Computed values

Q: What does PBEsol give for AgLaMg2 [F-43m]?
A: The volume is 23.6 Å³ per atom.

Task: estimate the r2SCAN result for SZn [P3m1] (+2.4% biaxial strain in the (0001) plane).
Answer: volume 20.2 Å³ per atom
Measurements on unstrained SZn (16-layer polytype, P63mc) find a volume of 19.78 Å³/atom (diffraction).

Task: estimate the HSE06 result for D03 Fe3Ge (remark: doubtful: the run may have ended in a false, metastable or unconverged electronic or spin state).
Answer: volume 12.6 Å³ per atom
Experimentally, Fe3Ge (P63/mmc) has a volume of 12.21 Å³/atom (diffraction).

Task: estimate the LDA result for BiSb3Se6 [Pm].
Answer: volume 25.9 Å³ per atom

Task: estimate the PBEsol result for MgLuAlO4 [Imma].
Answer: volume 11.5 Å³ per atom

Task: estimate the r²SCAN+D3(BJ) result for MgCd3Te4 [R3m].
Answer: volume 34.3 Å³ per atom

Task: estimate the PBEsol result for B4PtTi3 [Pmmm].
Answer: volume 10.1 Å³ per atom

Q: What does PBEsol give for Hf5Sc [P-62m]?
A: The volume is 21.7 Å³ per atom.

Q: What does HSE06 give for Hf2Sb3Sn [P-4m2]?
A: The volume is 23.6 Å³ per atom.

Task: estimate the optPBE-vdW result for Hg3Se5Zn2 [R3m].
Answer: volume 28.2 Å³ per atom

Q: What does WC give for geikielite (MgTiO3) [R-3]?
A: The volume is 10.2 Å³ per atom.
When it is measured, the volume is 10.25 Å³/atom (diffraction).

Q: What does PBEsol+D3 give for Cd2S5SeZn4 [P1] (+1% uniaxial strain along [001])?
A: The volume is 20.8 Å³ per atom.

Q: What does LDA give for Cd2MgTe4Zn [Amm2]?
A: The volume is 31.4 Å³ per atom.

Q: What does r2SCAN give for SSeSn2 [I41/amd] (at 2 GPa)?
A: The volume is 25.1 Å³ per atom.

Q: What does r2SCAN give for BPt [P-3m1]?
A: The volume is 11.6 Å³ per atom.
Measurements on BPt (P63/mmc) find a volume of 9.91 Å³/atom (diffraction).

Task: estimate the HSE06 result for Cd5Hg2S6Se [Imm2] (-2% uniaxial strain along [100]).
Answer: volume 25.9 Å³ per atom

Task: estimate the HISS result for CoFeGe4Mn2Y2 [C222].
Answer: volume 18.0 Å³ per atom

Task: estimate the r²SCAN+D3(BJ)-ATM+SOC result for RbCdCl3 [P63/mmc] (-0.75% biaxial strain in the (10-10) plane).
Answer: volume 28.1 Å³ per atom
Measurements on unstrained RbCdCl3 (Pnma) find a volume of 26.90 Å³/atom (diffraction).

Task: estimate the GFN1-xTB (tight binding) result for Al2As3In3P2 [R3m] (+1% biaxial strain in the (0001) plane).
Answer: volume 24.9 Å³ per atom

Task: estimate the PET-OMat-S (machine-learned potential) result for CuIrNi [I4mm] (at 7.5 GPa).
Answer: volume 12.1 Å³ per atom

Task: estimate the MACE-MPA-0 (machine-learned potential) result for antiperovskite AlLa3N [Pm-3m].
Answer: volume 25.9 Å³ per atom

Q: What does PET-OMat-S (machine-learned potential) give for MgRuNi2C [P4/mmm]?
A: The volume is 11.8 Å³ per atom.

Q: What does PBEsol give for AgLaTe [P4/nmm] (+1.5% uniaxial strain along [100])?
A: The volume is 28.2 Å³ per atom.

Task: estimate the MS1 result for Y2ZnGeO6 [R-3].
Answer: volume 11.3 Å³ per atom